DFT results

rock-salt InN in Fm-3m / SevenNet-0 (machine-learned potential) / bulk elastic modulus: 164 GPa [experiment: bulk modulus = 170 GPa]
Sr<sub>2</sub>HfCoO<sub>6</sub> in I4/mmm / PBEsol / a-axis lattice constant: 5.512 Å / c-axis lattice parameter: 7.793 Å
ScHfZr<sub>6</sub> in P-6m2 / r²SCAN+SOC / near-Fermi-level density of states (DOS, window half-width ≈ 0.4 eV): 0.854 states/eV per atom
MgPrNi4 in F-43m / r2SCAN / near-Fermi-level density of states (DOS, window half-width ≈ 0.4 eV): 1.153 states/eV per atom / spin polarisation in the vicinity of the Fermi level: 63.14 % / max. atomic spin moment m<sub>s</sub>: 1.908 Bohr magnetons
Sc<sub>2</sub>GaAlN<sub>4</sub> in Cm, Si incorporated on the Al sublattice (Si<sub>Al</sub>), substituted fraction x = 1/4 / r²SCAN+D3(BJ)-ATM / net spin magnetisation per cell: 1 Bohr magnetons / max. atomic spin moment m<sub>s</sub>: 0.087 Bohr magnetons
BaFeRhP<sub>2</sub> in I-4m2 / r2SCAN / a-axis lattice constant: 3.875 Å / c-axis lattice parameter: 12.59 Å
AgInSTe in Cc, (010) surface, 13.0 Å film / MS1 (remark: doubtful: it includes the strain energy of another functional's geometry) / surface formation energy: 0.30 J/m^2
Ti<sub>5</sub>Ru<sub>6</sub>As(001) surface in Immm, film thickness 6.4 Å / r²SCAN+D3(BJ) / work function: 4.68 eV
La<sub>2</sub>FeIr<sub>3</sub>P<sub>4</sub> in P-4m2, Ru incorporated on the Fe sublattice (Ru<sub>Fe</sub>), substituted fraction x = 1/4 / optB88-vdW / near-Fermi-level density of states (DOS, window half-width ≈ 0.4 eV): 0.494 states/eV per atom
TaSn3S6Se2 in Pm, sheet, 2 layers / rVV10 / cleavage energy: 0.37 J/m^2
Sc4InC2S in P-6m2, (11-20) surface, 5.0 Å film / HSE06 / near-Fermi-level density of states (DOS, window half-width ≈ 0.2 eV): 0.227 states/eV per atom
LuHOSe in P21/m, (100) surface, 15.2 Å film / r2SCAN / surface formation energy: 0.55 J/m^2
ordered Ta<sub>0.5</sub>Nb<sub>0.5</sub>N(10-10) surface in P-62m, film thickness 14.6 Å / HSE06 / work function: 4.46 eV
HfSbS<sub>4</sub>, ultrathin sheet / r²SCAN+SOC / work function: 5.95 eV
PbSe2 in I4/mcm, Hf substituting for Pb, 1 in 8 / r2SCAN / a-axis lattice constant: 6.425 Å / c-axis lattice parameter: 7.673 Å / average bond length at the dopant site (8 nearest neighbors): 2.818 Å / lattice volume change on a per-atom basis: -3.248 %
Sr<sub>3</sub>SiO<sub>5</sub> in P4/ncc, In incorporated on the Sr sublattice (In<sub>Sr</sub>) (6-fold site), substituted fraction x = 1/12 / r2SCAN / net spin magnetisation per cell: 1 Bohr magnetons / max. atomic spin moment m<sub>s</sub>: 0.179 Bohr magnetons
V<sub>2</sub>Co<sub>2</sub>Au in P4/mbm, neutral Co antisite on the vanadium site (Co<sub>V</sub>), 30-atom supercell, referenced to the pure elements / r²SCAN+rVV10 (remark: doubtful: it includes the strain energy of another functional's geometry) / E<sub>form</sub>: 0.49 eV
Ag2SiSe3 in P21/c, Sb substituting for Se (4-fold site), 1 in 12 / PBE0 / calculated largest gap near E<sub>F</sub>: 1.629 eV / calculated energy gap between occupied and unoccupied states: 1.629 eV / net spin magnetisation per cell: 1 Bohr magnetons / max. atomic spin moment m<sub>s</sub>: 0.460 Bohr magnetons
MgLaCuGa<sub>2</sub> in I-4m2, Pb incorporated on the Mg sublattice (Pb<sub>Mg</sub>), substituted fraction x = 1/5 / r2SCAN / near-Fermi-level density of states (DOS, window half-width ≈ 0.4 eV): 0.391 states/eV per atom
ordered Sn<sub>0.5</sub>Ge<sub>0.4</sub>Si<sub>0.1</sub> in Cm, Sb incorporated on the Sn sublattice (Sb<sub>Sn</sub>) (site 5 of 5), 10% Sb substitution / r2SCAN / near-Fermi-level density of states (DOS, window half-width ≈ 0.4 eV): 0.238 states/eV per atom
Y3SnTe2 in Immm, I substituting for Te, 10% I / r2SCAN / a-axis lattice constant: 4.400 Å / unit-cell parameter b: 6.181 Å / c-axis lattice parameter: 13.22 Å / average bond length at the dopant site (6 nearest neighbors): 3.259 Å / lattice volume change on a per-atom basis: 0.313 %
Mn<sub>2</sub>Cr<sub>3</sub>AlS<sub>8</sub> in R-3m, neutral Al antisite on the Mn site (Al<sub>Mn</sub>), calculated in a cell of 28 atoms / r2SCAN / net spin magnetisation per cell: 3.996 Bohr magnetons / max. atomic spin moment m<sub>s</sub>: 4.272 Bohr magnetons
TiCoPdGa in I-4m2, Zn substituting for Ga, 1 in 8 / PBEsol / near-Fermi-level density of states (DOS, window half-width ≈ 0.4 eV): 0.513 states/eV per atom
Cs<sub>2</sub>PbCl<sub>6</sub>(10-10) surface in P-3m1, film thickness 6.3 Å / PBEsol / surface formation energy: 0.10 J/m^2
SrMg<sub>5</sub>Zn<sub>2</sub> in Immm, neutral Mg vacancy (V<sub>Mg</sub>) (9-fold site), 24-atom supercell, referenced to the pure elements / AM05 (remark: doubtful: it includes the strain energy of another functional's geometry) / E<sub>form</sub>: 1.20 eV
CaCu<sub>8</sub>Zn<sub>4</sub> in C2/m / HSE06 / near-Fermi-level density of states (DOS, window half-width ≈ 0.4 eV): 0.288 states/eV per atom
SrSc<sub>4</sub>Zn<sub>5</sub>(110) surface in P4/mmm, film thickness 7.2 Å / HSE06 (remark: doubtful: it includes the strain energy of another functional's geometry) / surface formation energy: 1.11 J/m^2
HfB in Cmcm, (001) surface, 9.6 Å film / HISS / calculated band gap: 0.00 eV [experiment: bulk HfB (phase not stated): band gap = 0 eV (a metal, no gap)]
VCr<sub>2</sub>(010) surface in Cmcm, film thickness 6.1 Å / r2SCAN / mean distance to the closest neighbouring atom: 2.382 Å / geometric slab thickness excluding atomic radii: 4.083 Å / min. internuclear distance: 2.332 Å
HgTeSe<sub>2</sub>, Sb incorporated on the Se sublattice (Sb<sub>Se</sub>) in a sheet, substituted fraction x = 1/24 / LDA (remark: doubtful: it includes the strain energy of another functional's geometry) / substitution energy E<sub>sub</sub>: 1.58 eV
Ca<sub>2</sub>ScAgTe<sub>4</sub> in P2/m, Cu incorporated on the Ca sublattice (Cu<sub>Ca</sub>) (site 2 of 2), substituted fraction x = 1/8 / r2SCAN / a-axis lattice constant: 7.443 Å / unit-cell parameter b: 4.330 Å / c-axis lattice parameter: 7.609 Å / average bond length at the dopant site (6 nearest neighbors): 2.913 Å / lattice volume change on a per-atom basis: -2.379 %
Mg<sub>2</sub>Cd<sub>3</sub>S<sub>2</sub>Se<sub>3</sub> in Cm / MACE-MPA-0+D3(BJ) (machine-learned potential) / atomic volume: 26.2 Å³/atom